Calculated properties

| compound | space group | system | functional | result | observed |
|---|---|---|---|---|---|
| rhombohedral HgCd3InTe5I | R3c | - | HSE06 | calculated min. direct gap 1.38 eV; calculated E_g (with SOC) 1.09 eV; theoretical density 5.84 g/cm³; decomposition energy ΔE_d (compound minus competing phases) 90 meV atom⁻¹ | - |
| trigonal Sn3W4S14 | P312 | non-spin-polarized | HSE06+D3 | calculated min. direct gap 1.57 eV; theoretical density 6.14 g/cm³ | - |
| rhombohedral Li5SrMgBi3 | R3m | - | HSE06+D3 | calculated min. direct gap 1.19 eV; theoretical density 5.98 g/cm³; decomposition energy ΔE_d (compound minus competing phases) 11 meV atom⁻¹ | - |
| zircon-type thorium germanate | - | - | HSE06 | calculated min. direct gap 6.01 eV; theoretical density 7.13 g/cm³; decomposition energy ΔE_d (compound minus competing phases) -33 meV atom⁻¹ | density 7.08 g/cm³ (zircon (β), directly measured density) |
| rhombohedral Cu3HfTe3I | R3m | - | HSE06 | calculated min. direct gap 2.26 eV | - |
| rhombohedral AgCuSc2Te4 | R3m | - | HSE06 | calculated min. direct gap 1.58 eV; theoretical density 5.77 g/cm³; decomposition energy ΔE_d (compound minus competing phases) 17 meV atom⁻¹ | - |
| trigonal CdGe4Te4Se | P3m1 | - | r²SCANh | calculated min. direct gap 1.39 eV; calculated E_g (with SOC) 1.09 eV; theoretical density 5.85 g/cm³; decomposition energy ΔE_d (compound minus competing phases) 66 meV atom⁻¹ | - |
| rhombohedral Al4C3 | R-3m | - | r²SCAN | calculated min. direct gap 2.38 eV | - |
| orthorhombic Li2AcAlS4 | Ama2 | - | r²SCAN | calculated min. direct gap 3.14 eV | - |
| Ag3PSe4 | I-42m | - | HSE06 | calculated min. direct gap 1.38 eV | - |
| orthorhombic sulfur(IV) oxide | Aea2 | - | HSE06+D3 | calculated min. direct gap 5.03 eV; theoretical density 1.96 g/cm³; decomposition energy ΔE_d (compound minus competing phases) -21 meV atom⁻¹ | SO2 (phase not stated): density 1.928 g/cm³ (82 K) |
| Mg5Al6O14 | C2/m | - | HSE06 | calculated min. direct gap 6.62 eV | - |
| orthorhombic hafnium carbodiimide | Pbcn | - | HSE06 | calculated min. direct gap 4.14 eV | - |
| monoclinic Na2InAlSn4 | P21 | - | HSE06 | calculated min. direct gap 0.91 eV | - |
| ZrIrSb | F-43m | - | HSEsol | calculated min. direct gap 2.72 eV; theoretical density 10.97 g/cm³; decomposition energy ΔE_d (compound minus competing phases) -362 meV atom⁻¹ | smallest direct gap 1.9 eV (powder, diffuse reflectance) |
| monoclinic Pt2GeP2S | Pc | - | HSE06 | calculated min. direct gap 2.04 eV; theoretical density 9.57 g/cm³; decomposition energy ΔE_d (compound minus competing phases) 15 meV atom⁻¹ | - |
| monoclinic ZnInGaAsPS | Cm | - | HSE06 | calculated min. direct gap 1.55 eV | - |
| Ge5Si3Se8S8 | P222 | - | HSEsol | calculated min. direct gap 2.56 eV; calculated E_g (with SOC) 2.45 eV; theoretical density 2.65 g/cm³; decomposition energy ΔE_d (compound minus competing phases) 34 meV atom⁻¹ | - |
| orthorhombic molybdic oxide | Pmc21 | - | r²SCAN+U | calculated min. direct gap 2.37 eV | MoO3 (orthorhombic alpha-MoO3, Pnma): smallest direct gap 3.2 eV (nanostructure, diffuse reflectance spectroscopy) |
| orthorhombic barium titanium oxide | - | - | r²SCANh | calculated min. direct gap 4.00 eV; calculated E_g (with SOC) 3.54 eV; theoretical density 5.99 g/cm³; decomposition energy ΔE_d (compound minus competing phases) -40 meV atom⁻¹ | BaTiO3 (P4mm): smallest direct gap 3.05 eV (298 K, optical absorption), density 5.9 g/cm³ (single crystal, given as specific gravity); BaTiO3 (tetragonal perovskite): band gap 3.2 eV (approximate value) |
| triclinic NH4Al6(C3H6ON5)F20·H2O | P1 | - | HSE06 | calculated min. direct gap 5.83 eV | - |
| orthorhombic gadolinium scandate | Pnma | - | HSE06 | calculated min. direct gap 6.19 eV | - |
| Ga2Ti3V2O12 | C2/m | - | r²SCAN+U | calculated min. direct gap 1.67 eV | - |
| trigonal Au3BS3 | P-3m1 | - | HSE06 | calculated min. direct gap 1.62 eV | - |